Calculations on monoclinic Ca$_{4}$InPd (No. 15) with vdW-DF2 (remark: doubtful: it includes the strain energy of another functional's geometry) yield an energy of formation of -0.53 eV per atom.

With PET-OMat-S (machine-learned potential), we obtain for monoclinic CoPtSi$_{4}$TiW (No. 8) a highest zone-centre vibration of the computed cell of 425.8 cm⁻¹.

Calculations on Ti3InN (Pm-3m) with r2SCAN yield a lattice constant a of 4.181 Å. Measurements on it find a = 4.19 Å (powder).

With HSEsol, we obtain for triclinic C$_{3}$Nb$_{2}$Ru$_{2}$ (No. 2) a computed band gap of 0.00 eV.

With HSE06, we obtain for tetragonal GeMn$_{2}$ (No. 139) a density of states within about 0.2 eV of the Fermi level of 0.443 states/eV per atom, a spin polarisation near the Fermi level of -28.41 % and a largest spin moment on one atom of 4.194 μB.

With r2SCAN, we obtain for Ga substituting for B in Pd2B (Pnnm) (1 in 8) a substitution energy of 0.51 eV.

With r2SCAN, we obtain for the point defect Ga$_{In}$ in tetragonal Al$_{2}$InIr$_{3}$ (No. 123) (1 in 4) a lattice constant a of 2.979 Å, a lattice constant c of 9.690 Å, a mean distance from the doped site to its 14 nearest neighbours of 2.916 Å and a change in volume per atom of -1.540 %.

Calculations on the point defect Vac$_{Te}^{0}$ (site 5 of 5) in triclinic Cd$_{2}$SeTe$_{5}$Zn$_{4}$ (No. 1) (24-atom cell) with PBEsol yield a computed widest gap near the Fermi level of 0.872 eV and a computed gap between filled and empty levels of 0.872 eV.

With HSE06, we obtain for the point defect Vac$_{Rh}^{0}$ in monoclinic Ba$_{4}$ORh (No. 10) (24-atom cell, from the pure elements) (remark: doubtful: it includes the strain energy of another functional's geometry) a defect formation energy of 1.07 eV.

With r2SCAN, we obtain for a (010)-cut slab of AsNbP$_{2}$Ta$_{2}$ (about 15 Å thick ({10-10} on the underlying hexagonal axes), with V for the outermost Ta) a density of states within about 0.2 eV of the Fermi level of 0.295 states/eV per atom, a spin polarisation near the Fermi level of 63.63 % and a largest spin moment on one atom of 1.882 μB.

With LAK, we obtain for HfPtSi2 (Pmn21) a density of states within about 0.4 eV of the Fermi level of 0.313 states/eV per atom.

Calculations on rhombohedral CdMg$_{2}$Se$_{5}$Zn$_{2}$(11$\bar{2}$0) surface (No. 160) (4.1 Å film) with HSE06 yield an electron affinity of 3.15 eV.